Computed values

NaTl-type LiAl, +1% biaxial strain in the (001) plane | r2SCAN | c-axis resistivity–mean free path product 58.77 10⁻¹⁶ Ω m² | strain energy per atom 0.721 meV atom⁻¹ | mean in-plane stress (negative in compression) 0.716 GPa
hexagonal CdS | PBEsol (remark: without LO-TO splitting) | highest phonon wavenumber at q = 0 (without LO–TO splitting) 296 cm⁻¹; vs experiment: CdS (F-43m): highest zone-centre phonon = 246 cm⁻¹ (film, 4.1 nm, 100 K, in situ resonant Raman)
rhombohedral GeTe, +1.5% biaxial strain in the (0001) plane | PBEsol | elastic stiffness constant C33 55.10 GPa | elastic stiffness constant C44 25.47 GPa | strain energy per atom 3.589 meV atom⁻¹ | mean in-plane stress (negative in compression) 1.450 GPa | νH 0.236 | aggregate compressional wave velocity VP 3.498 km/s; vs experiment: unstrained GeTe (R3m): Poisson's ratio = 0.27 (resonant ultrasound spectroscopy at room temperature), longitudinal speed of sound = 3.3 km/s (polycrystal, resonant ultrasound spectroscopy)
Ge3Si [P3m1] | GFN1-xTB (tight binding) | theoretical minimum direct energy gap 0.327 eV
zinc-blende CdTe | LDA | harmonic mean of the directional hole effective masses 0.130 m₀; vs experiment: hole mass = 0.63 m_e (zincblende, 300 K)
TlBiS2 [R-3m] | PBEsol | elastic stiffness constant C33 63.73 GPa | elastic stiffness constant C44 32.06 GPa | νH 0.279 | aggregate compressional wave velocity VP 3.263 km/s | polycrystalline transverse sound velocity 1.807 km/s | ΘD (elastic) 202.0 K
rock-salt BaS [Fm-3m], -1% biaxial strain in the (001) plane | PBE | harmonic mean of the directional hole effective masses 0.573 m₀ | strain energy per atom 2.222 meV atom⁻¹ | mean in-plane stress (negative in compression) -1.074 GPa
ZnO [F-43m, cubic], +1% biaxial strain in the (111) plane | LDA | theoretical band gap 0.60 eV; vs experiment: unstrained ZnO (zinc blende, F-43m): band gap = 3.27 eV
zinc-blende AlAs | GW (G₀W₀@PBE) | theoretical band gap 1.94 eV; vs experiment: band gap = 2.16 eV
TiTaCu2 [P-6m2, hexagonal] | LDA (remark: doubtful) | ⟨vF⟩ 2.535 10⁵ m/s
LaAgSb2 [P4/nmm, tetragonal] | PBEsol | V/N 25.5 Å³/atom
double perovskite Ba2MgWO6 | PET-MAD-S 1.6 (machine-learned potential) | V/N 13.3 Å³/atom; vs experiment: volume = 13.35 Å³/atom (diffraction)
PdCuSn2 [P-3m1, trigonal] | r2SCAN | near-Fermi-level density of states (DOS, window half-width ≈ 0.2 eV) 0.309 states/eV per atom | ⟨vF⟩ 10.80 10⁵ m/s | arithmetic mean of the Voigt and Reuss shear moduli 35.12 GPa | polycrystalline Young's modulus (Hill) 94.59 GPa | elastic stiffness constant C11 131.7 GPa | elastic stiffness constant C12 95.33 GPa
Be2Ge [Fm-3m, cubic] | PBEsol | near-Fermi-level density of states (DOS, window half-width ≈ 0.2 eV) 0.091 states/eV per atom | arithmetic mean of the Voigt and Reuss shear moduli 51.84 GPa | polycrystalline Young's modulus (Hill) 132.2 GPa | elastic stiffness constant C11 141.8 GPa | elastic stiffness constant C12 76.40 GPa | elastic stiffness constant C44 70.64 GPa
Pt [Fm-3m, cubic], +1.2% biaxial strain in the (001) plane | r2SCAN | near-Fermi-level density of states (DOS, window half-width ≈ 0.2 eV) 1.742 states/eV per atom | ⟨vF⟩ 4.334 10⁵ m/s | direction-averaged ωp 8.822 eV | in-plane Drude plasma frequency 8.811 eV | free-carrier plasma energy in the c direction 8.843 eV | orientation-averaged ρλ product 3.665 10⁻¹⁶ Ω m²; vs experiment: unstrained Pt (Fm-3m): plasma energy = 6.6 eV (300 K, infrared Drude fit), plasma energy = 5.15 eV (Drude fit by eye to infrared optical constants), plasma energy = 5.1 eV
TiPtSi [F-43m, cubic] | PBEsol | V/N 16.6 Å³/atom
Cd3S2Se [I-4m2, tetragonal] | PET-MAD-S 1.6 (machine-learned potential) | V/N 26.5 Å³/atom
B2AlAs3 [I-4m2, tetragonal] | PBEsol | conduction-band effective mass 0.33 m₀
Cu3Au-type Pt3Sn, at 9 GPa | optB88-vdW | V/N 16.4 Å³/atom; vs experiment: Pt3Sn (Pm-3m) at ambient pressure: volume = 16.00 Å³/atom (diffraction)
ZrTaCN [P3m1, trigonal] | PBEsol | V/N 11.4 Å³/atom
Li2RhIn [F-43m, cubic] | PET-OMAD-S (machine-learned potential) | arithmetic mean of the Voigt and Reuss shear moduli 25.35 GPa | polycrystalline Young's modulus (Hill) 68.67 GPa | elastic stiffness constant C11 92.00 GPa | elastic stiffness constant C12 71.99 GPa | elastic stiffness constant C44 46.33 GPa | νH 0.354
ordered Sn0.125Si0.875 [R3m, rhombohedral] | PET-OMAD-S (machine-learned potential) | arithmetic mean of the Voigt and Reuss shear moduli 39.50 GPa | polycrystalline Young's modulus (Hill) 101.5 GPa | elastic stiffness constant C11 137.9 GPa | elastic stiffness constant C12 51.27 GPa | elastic stiffness constant C13 43.98 GPa | elastic stiffness constant C33 151.7 GPa
ordered Ta0.5Nb0.5Mo [Fm-3m, cubic] | PET-MAD-S 1.6 (machine-learned potential) | bulk modulus B 160 GPa
GeC [R-3m, rhombohedral], +3% uniaxial strain along [1-100] | PBEsol | V/N 12.6 Å³/atom
HfZr2C3 [I4/mmm] | LDA | V/N 12.3 Å³/atom
TiRu3Ta2 [P-3m1, trigonal] | PBEsol | direction-averaged ωp 5.091 eV | in-plane Drude plasma frequency 4.969 eV | free-carrier plasma energy in the c direction 5.326 eV | orientation-averaged ρλ product 7.495 10⁻¹⁶ Ω m² | ρ0λ within the basal plane 7.628 10⁻¹⁶ Ω m² | c-axis resistivity–mean free path product 7.244 10⁻¹⁶ Ω m²
ordered Hf0.5Zr0.5C [P4/nmm, tetragonal] | PBE | near-Fermi-level density of states (DOS, window half-width ≈ 0.2 eV) 0.145 states/eV per atom
zinc-blende ZnS [F-43m] | HSE06 | theoretical minimum direct energy gap 3.466 eV; vs experiment: band gap = 3.6 eV (sphalerite, at Γ)
CuAu-ordered Ga0.5Al0.5As | HSE06@PBE | theoretical band gap 1.77 eV
cubic BAs [F-43m, cubic], +0.8% biaxial strain in the (111) plane | GW (G₀W₀@PBE) | theoretical minimum direct energy gap 3.990 eV; vs experiment: unstrained BAs (zinc blende, F-43m): smallest direct gap = 4.12 eV (300 K, spectroscopic ellipsometry)
RuCoSi2 [P4/mmm, tetragonal] | LDA | minimum optical phonon frequency ω_min at the Γ point (imaginary modes negative) 132.4 cm⁻¹
MgCu2Ge [Fm-3m, cubic] | MS2 | near-Fermi-level density of states (DOS, window half-width ≈ 0.2 eV) 0.249 states/eV per atom | ⟨vF⟩ 7.633 10⁵ m/s